Computed values

* wurtzite MgTe (P63mc): GGA-PBE mean atomic volume 34 Å³/atom [experiment: volume 33.00 Å³/atom (diffraction)]
* antifluorite Cu2Se: HSE06 mean atomic volume 16 Å³/atom [experiment: Cu2Se (F-43m): volume 16.60 Å³/atom (diffraction)]
* Mn2Fe3VO8 (Cm): r2SCAN+U mean atomic volume 11 Å³/atom
* orthorhombic Na1 O1 (Cmce): GGA-PBE mean atomic volume 13 Å³/atom [experiment: Na1 O1 (P-62m): volume 12.48 Å³/atom (diffraction)]
* trigonal Cd1 Mn2 O8 (P-3m1): r2SCAN+rVV10 mean atomic volume 13 Å³/atom
* triclinic Ca2 O6 Sr1 Te1 (P-1): r²SCAN mean atomic volume 15 Å³/atom
* monoclinic Co1 Dy2 O6 Ru1 (P21/c): r²SCAN mean atomic volume 11 Å³/atom
* TaNi3B4 (P63/m): GGA-PBE mean atomic volume 9 Å³/atom
* tetragonal As2 Ba1 Ca3 O1 (I4mm): r2SCAN+rVV10 mean atomic volume 25 Å³/atom
* CePtSi (Pnma): r²SCAN mean atomic volume 20 Å³/atom
* orthorhombic B1 P2 W3 (Amm2): GGA-PBE mean atomic volume 13 Å³/atom
* monoclinic Cs1 O8 Os1 P2 (C2/m): r²SCAN mean atomic volume 16 Å³/atom
* Li2V3O7 (C2/m): r2SCAN+U mean atomic volume 10 Å³/atom
* monoclinic I5 Te8 Y7 (Cm): r2SCAN+D4 mean atomic volume 38 Å³/atom
* Nb3Co3Sb4 (I-43d): r2SCAN+rVV10 mean atomic volume 17 Å³/atom
* NpCoSi (Pnma): r²SCAN mean atomic volume 17 Å³/atom